{"formula": "BaPtGaSn2", "sg": "I4mm", "xc": "WC", "average volume per atom [Å³/atom]": 25}
{"formula": "CuGe2PdSc", "sg": "I-4m2, no. 119", "xc": "r²SCAN", "average volume per atom [Å³/atom]": 16}
{"formula": "ordered ZrGeTe0.5Se0.5", "sg": "P4mm, no. 99", "xc": "SG4", "average volume per atom [Å³/atom]": 20}
{"formula": "Al4Co5Ge", "sg": "P4/mmm, no. 123", "case": "-0.5% axial strain in the [001] direction", "xc": "PBEsol", "average volume per atom [Å³/atom]": 11}
{"formula": "Ag2GaTi3", "sg": "P4/mmm, no. 123", "xc": "PBEsol", "average volume per atom [Å³/atom]": 16}
{"formula": "S8Sn2TiW", "sg": "C2/m, no. 12", "xc": "r2SCAN+D3(BJ)-ATM", "average volume per atom [Å³/atom]": 22}
{"formula": "GaTaV2", "sg": "P4/mmm, no. 123", "xc": "PBEsol", "average volume per atom [Å³/atom]": 14}
{"formula": "CTi3", "sg": "Immm, no. 71", "xc": "MS1", "average volume per atom [Å³/atom]": 15}
{"formula": "W2N3", "sg": "P63/mmc", "xc": "vdW-DF-cx", "average volume per atom [Å³/atom]": 11}
{"formula": "InO6SbTe", "sg": "P312, no. 149", "xc": "r2SCAN0", "average volume per atom [Å³/atom]": 16}
{"formula": "D019 Co3W", "case": "ε_biax = +1.5% in the (10-10) plane", "xc": "r²SCAN", "average volume per atom [Å³/atom]": 12, "experiment": "unstrained Co3W (P63/mmc): volume 11.69 Å³/atom (diffraction)"}
{"formula": "C3SiTi4", "sg": "Pmm2, no. 25", "xc": "optB88-vdW", "average volume per atom [Å³/atom]": 12}
{"formula": "rhombohedral perovskite potassium niobium oxide", "xc": "r2SCAN0", "average volume per atom [Å³/atom]": 13, "experiment": "KNbO3 (P4mm): volume 12.98 Å³/atom (diffraction)"}
{"formula": "ordered AlP0.2As0.4Sb0.4", "sg": "Imm2, no. 44", "xc": "LDA", "average volume per atom [Å³/atom]": 24}
{"formula": "ordered Sn0.5Si0.25Ge0.25O2", "sg": "I-4m2, no. 119", "xc": "rigid-ion Morse (force field)", "average volume per atom [Å³/atom]": 11}
{"formula": "CuZr2", "sg": "C2/m", "case": "at 7.5 GPa", "xc": "PET-MAD-S 1.6 (machine-learned potential)", "average volume per atom [Å³/atom]": 18, "experiment": "CuZr2 (I4/mmm) at ambient pressure: volume 19.33 Å³/atom (diffraction)"}